First-principles data

r2SCAN+SOC run on TaPb2 (space group P6222) finished: electronic density of states near the Fermi level (within about 0.2 eV) = 0.418 states/eV per atom
LDA run on MnNi₄Pd₂Pt (space group P4/mmm) finished: average volume per atom = 12 Å³ per atom
PET-OMat-S (machine-learned potential) run on LuC2 (space group C2/c), on the lattice of GdC2 finished: GH = 17.33 GPa, polycrystalline Young's modulus (Hill) = 46.07 GPa, Poisson's ratio from the Hill-averaged bulk and shear moduli = 0.329, longitudinal wave velocity of the polycrystalline aggregate = 3.019 km/s, isotropic aggregate VS = 1.523 km/s, Debye characteristic temperature from elastic data = 207.3 K
HSE06 run on CaFeO₆Te (space group P312), UUD spin structure finished: largest atomic spin magnetic moment = 1.964 μ_B
MS1 run on Ca₂Co₂NSi (space group Immm), -1.5% biaxial strain parallel to (010), zero out-of-plane strain finished: calculated band gap Eg = 0.0 eV
r2SCAN+SOC run on As₂MnO₆ (space group P3̄1m) finished: largest atomic spin magnetic moment = 4.589 μ_B, maximum absolute m_orb over all atomic sites = 0.001 μ_B
MACE-MPA-0 (machine-learned potential) run on In₃O₂Y₆ (space group I4/mmm) finished: formation energy from the elements = -1.4 eV atom⁻¹
BEEF-vdW run on Hf₄MnPd₃ (space group P4/mmm) finished: formation energy from the elements = -0.5 eV atom⁻¹
PBEsol run on HgMg₃S₃Se (space group Amm2), at the lattice parameters of Cd₃HgS₃Se finished: isotropic aggregate VS = 2.235 km/s, Debye characteristic temperature from elastic data = 252.3 K
r²SCAN run on CoCu₂MnTe₄ (space group P4̄2m) finished: volumetric mass density = 6.278 g/cm^3, average distance from each atom to its closest neighbor = 2.554 Å, a = 5.820 Å, lattice constant c = 5.868 Å, ⟨d⟩ from the Co site to its 4 NNs = 2.520 Å
WC run on Fe₃Ni₃Pt₂ (space group P4̄m2) finished: magnetization M = 1.4 μB/atom
r²SCAN run on C₂GaSiZr₄ (space group P6̄m2) finished: electronic density of states near the Fermi level (within about 0.2 eV) = 0.345 states/eV per atom
LDA run on CaZrPb2O6 (space group F-43m) finished: effective mass of electrons = 0.35 m0
MACE-MPA-0 (machine-learned potential) run on In₅Te₆ (space group C2/m) finished: GH = 16.22 GPa, polycrystalline Young's modulus (Hill) = 41.03 GPa, Poisson's ratio from the Hill-averaged bulk and shear moduli = 0.265, longitudinal wave velocity of the polycrystalline aggregate = 2.826 km/s, isotropic aggregate VS = 1.598 km/s, Debye characteristic temperature from elastic data = 166.9 K
MACE-MPA-0 (machine-learned potential) run on AsCd₂N₃ (space group Cmc2₁) finished: lowest zone-center optical phonon frequency (negative if imaginary) = 75.14 cm^-1
rVV10 run on Mo₃Se₆TaTe₂ (space group Cm), uniaxial strain ε = -2% along [100] finished: electronic density of states near the Fermi level (within about 0.4 eV) = 0.392 states/eV per atom, E_strain = 1.382 meV per atom, uniaxial normal stress (compression negative) = -1.051 GPa
r2SCAN+rVV10 run on Mo₃S₈V (space group Pmm2) finished: bulk elastic modulus = 58 GPa
HSE06 run on monoclinic CaO₅Si₂ (remark: doubtful) finished: harmonic average of the effective mass of holes over crystal directions = 2.290 m0
SCAN+rVV10 run on hexagonal Ga₂S₃ finished: calculated band gap Eg = 2.2 eV [experiment: Ga2S3 (Cc): band gap = 3.4 eV]
HISS run on AlMn (space group Pm3̄m), ferromagnetic alignment finished: magnetization M = 1.7 μB/atom
r²SCAN run on B₄BiPSb₂ (space group Pmm2) finished: volumetric mass density = 6.466 g/cm^3, average distance from each atom to its closest neighbor = 2.192 Å, a = 3.614 Å, b-axis lattice constant = 3.620 Å, lattice constant c = 10.34 Å, ⟨d⟩ from the Bi site to its 4 NNs = 2.320 Å
HISS run on Al₄Co₅Sn (space group P4/mmm) (remark: doubtful: the cells may be in different spin or electronic states, so their differences needn't come from the stated change) finished: average volume per atom = 12 Å³ per atom
mTASK run on TeZn (space group P6₃/mmc) finished: calculated band gap Eg = 0.0 eV [experiment: TeZn (cubic, F-43m): band gap = 2.2 eV (298 K)]
HSE06 run on Ca₅P₈ (space group C2/m), (001) in-plane biaxial strain of -1% finished: a = 6.845 Å, b-axis lattice constant = 11.78 Å, lattice constant c = 7.516 Å, volumetric mass density = 2.582 g/cm^3, average distance from each atom to its closest neighbor = 2.437 Å, smallest first-neighbour distance of phosphorus = 2.141 Å [experiment: Ca5P8 (C2/m): a = 6.899, b = 11.883 Å (experimental cell quoted from ICSD 74854, on the paper's own axes)]
PBEsol run on CaZnCdWO6 (space group R3) finished: harmonic average of the effective mass of holes over crystal directions = 2.716 m0, median energy of optical transitions = 6.366 eV
LDA run on K2NiBr4 (space group I4/mmm) finished: electronic density of states near the Fermi level (within about 0.2 eV) = 0.249 states/eV per atom, spin polarization near the Fermi level = 11.93 %, largest atomic spin magnetic moment = 0.297 μ_B
HSE06 run on AsF₃Ge₃O₄ (space group P1) finished: calculated band gap Eg = 4.9 eV
HSE06+D3 run on C6H7NS3 (space group P21/m) finished: calculated band gap Eg = 2.5 eV
r²SCAN run on HfIr₂Mg₂TiZn₂ (space group P4̄m2) finished: bulk elastic modulus = 146 GPa
vdW-DF-cx run on MgSSeSn, two-dimensional (2D) nanosheet, in-plane εxx = εyy = +2.25% finished: harmonic average of the effective mass of holes over crystal directions = 1.287 m0, E_strain = 10.18 meV per atom, average in-plane stress (tensile positive) = 1.983 N/m
r²SCAN run on Au₃Fe₂Ge (space group P6₃/mmc) finished: formation energy from the elements = 0.4 eV atom⁻¹
LDA run on Fe₂PdPt (space group Pmmm) (remark: doubtful) finished: spin-orbit-induced magnetic anisotropy energy (positive for an easy axis) = -0.024 meV per atom, MAE per unit volume (positive for easy-axis anisotropy) = -0.284 MJ/m³